First-principles data

MS-PBEl gives Ti2MoPd [P4/mmm] a DOS within ~0.4 eV of EF of 0.729 states/eV per atom.
TM predicts that a neutral C interstitial in Mo5Cr3N8 [Pmm2] (32-atom cell) has a DOS within ~0.4 eV of EF of 0.510 states/eV per atom.
r²SCAN gives TbRh₃B₂ [P6/mmm] a DOS within ~0.4 eV of EF of 0.434 states/eV per atom, a spin polarisation near the Fermi level of -17.24 % and a max. atomic spin moment ms of 5.853 Bohr magnetons.
optB88-vdW gives Ca₂MgCu₃Sn₄ [C222] a DOS within ~0.4 eV of EF of 0.364 states/eV per atom.
r²SCAN gives a neutral Ag-site vacancy (VAg) in Mo₇Ag [P4/mmm] (32-atom cell) a DOS within ~0.4 eV of EF of 0.825 states/eV per atom.
GGA-PBEsol gives Rh2AgGa2 [P4/mbm] a DOS within ~0.4 eV of EF of 0.392 states/eV per atom.
BEEF-vdW predicts that Sc replacing Ti (ScTi) (site 2 of 2) in ordered Zr₀.₄Ti₀.₆C [Immm] (1 in 15) has a DOS within ~0.4 eV of EF of 0.172 states/eV per atom.
HSE06 gives a neutral O-site vacancy (VO) (next to 5 Sc and 1 Zr) in Sc₃ZrO [Cm] (30-atom cell) a DOS within ~0.4 eV of EF of 0.802 states/eV per atom.
LDA gives Pb replacing Al (PbAl) in SrScPd₂Al [I-4m2] (1 in 5) a DOS within ~0.4 eV of EF of 0.732 states/eV per atom.
r²SCAN gives Pt replacing Fe (Pt_Fe) (14-fold site) in VFe₄Al₃ [P4/mmm] (1 in 16) (remark: doubtful) a DOS within ~0.4 eV of EF of 0.610 states/eV per atom, a spin polarisation near the Fermi level of -42.21 %, a M_tot per cell of 5.11 Bohr magnetons and a max. atomic spin moment ms of 1.992 Bohr magnetons.
SOGGA gives MgSb₂ [Cmce] (remark: doubtful) a DOS within ~0.4 eV of EF of 0.229 states/eV per atom.
HSE06 predicts that ScZr₄Ni₅Sn₅ [R3m] has a DOS within ~0.4 eV of EF of 0.299 states/eV per atom.
GGA-PBEsol gives a neutral Nb-site vacancy (VNb) (next to 12 Nb and 2 W) in Nb₅W [Cmmm] (24-atom cell) a DOS within ~0.4 eV of EF of 1.171 states/eV per atom.
GGA-PBEsol gives a neutral Al-on-Ag antisite defect (AlAg) in Ca₂AgAl₇ [P4mm] (40-atom cell) a DOS within ~0.4 eV of EF of 0.274 states/eV per atom.
MS1 predicts that Ti replacing Ta (TiTa) (site 3 of 3) in ordered Ta₀.₇₅Nb₀.₂₅C [R-3m] (16.7% Ti) has a DOS within ~0.4 eV of EF of 0.306 states/eV per atom.
r²SCAN predicts that a neutral N interstitial defect (Nᵢ) in YPt₂Al₃ [P-3m1] (54-atom cell) has a DOS within ~0.4 eV of EF of 0.328 states/eV per atom.
GGA-PBEsol predicts that Ca replacing Ta (CaTa) (3-fold site) in epsilon-TaN [P-62m] (1 in 18) has a DOS within ~0.4 eV of EF of 0.168 states/eV per atom.
LDA predicts that Mg replacing Ag (MgAg) (next to 5 Ag and 7 Al) in Ag₄Al₅ [C2/m] (1 in 12) has a DOS within ~0.4 eV of EF of 0.332 states/eV per atom.
vdW-DF-C09 gives Mg₂Sc₃Zr [P4/mmm] a DOS within ~0.4 eV of EF of 1.104 states/eV per atom.
rVV10 predicts that a neutral Te vacancy in ZrPtS3Te [P3m1] (24-atom cell) has a DOS within ~0.4 eV of EF of 0.386 states/eV per atom.
GGA-PBEsol gives Cl replacing P (ClP) in Ti₅SbP₂ [I4/mcm] (12.5% Cl) a DOS within ~0.4 eV of EF of 0.603 states/eV per atom.
r²SCAN gives Mn₃SnC [Cmcm] a DOS within ~0.4 eV of EF of 0.485 states/eV per atom, a spin polarisation near the Fermi level of -25.23 % and a max. atomic spin moment ms of 3.259 Bohr magnetons. Experimentally, Mn3SnC (cubic antiperovskite, Pm-3m) has an ordered moment of 2.4 μB (powder, for Mn, neutron diffraction).
r²SCAN+D3(BJ)-ATM gives a neutral Si-site vacancy (VSi) in ZrRu₂Si₂ [I4/mmm] (25-atom cell) a DOS within ~0.4 eV of EF of 0.482 states/eV per atom.
HISS gives a neutral Ge-on-Sc antisite in ScGe3 [Cmcm] (32-atom cell) a DOS within ~0.4 eV of EF of 0.284 states/eV per atom.
r²SCAN gives Ti substituting for Ta in Ta4AlSi [I422] (1 in 16) a DOS within ~0.4 eV of EF of 0.567 states/eV per atom.
r²SCAN gives a neutral Ge-on-Sn antisite defect (GeSn) in AgSn₂GeAs₄ [I-42m] (32-atom cell) a DOS within ~0.4 eV of EF of 0.316 states/eV per atom.
LDA gives TiMo₃STe₇ [Pm] a DOS within ~0.4 eV of EF of 0.487 states/eV per atom.
MVS gives a neutral C-on-Al antisite defect (CAl) (3-fold site) in GdAl₃C₃ [P6₃/mmc] (42-atom cell) a DOS within ~0.4 eV of EF of 0.070 states/eV per atom, a spin polarisation near the Fermi level of 28.42 %, a M_tot per cell of 42.73 Bohr magnetons and a max. atomic spin moment ms of 6.806 Bohr magnetons.
GGA-PBEsol gives HfTiMo2W2O18 [I4mm] (remark: doubtful: two programs disagree under PBEsol) a DOS within ~0.4 eV of EF of 0.492 states/eV per atom.
LDA gives a neutral Y-site vacancy (VY) in MgY₂ScC [P4/mmm] (30-atom cell) a DOS within ~0.4 eV of EF of 0.950 states/eV per atom.
HSE06 predicts that a neutral Co interstitial in LaYCo2 [Amm2] (28-atom cell) has a DOS within ~0.4 eV of EF of 0.593 states/eV per atom, a spin polarisation near the Fermi level of -3.40 %, a M_tot per cell of 13.09 Bohr magnetons and a max. atomic spin moment ms of 1.793 Bohr magnetons.
OFR2 gives As replacing Sn (AsSn) in Ca₃Al₄Sn₂ [P31m] (1 in 6) a DOS within ~0.4 eV of EF of 0.336 states/eV per atom.